Computed values

rosiaite-type CaSb2O6 was studied in r²SCAN, where its static dielectric constant equals 9.
lead tin titanium oxide (Pb2SnTiO6) (#38) (-1% biaxial strain in the (001) plane) was studied in GGA-PBEsol, where its lattice constant a equals 3.955 Å, its lattice constant b equals 7.886 Å, its lattice constant c equals 8.389 Å, its density equals 8.592 g/cm³, its mean distance to the nearest neighbour equals 2.036 Å and its shortest distance from Ti to its first shell of neighbours equals 1.782 Å.
sphalerite ZnTe was studied in AM05, where its volume equals 28 Å³ per atom. In the lab, it shows a volume of 28.22 Å³/atom (diffraction).
Co9S8 (Fm-3m) (+0.75% biaxial strain in the (110) plane) was studied in r²SCAN, where its volume equals 14 Å³ per atom. As measured, unstrained Co9S8 (Fm-3m) has a volume of 14.39 Å³/atom (diffraction).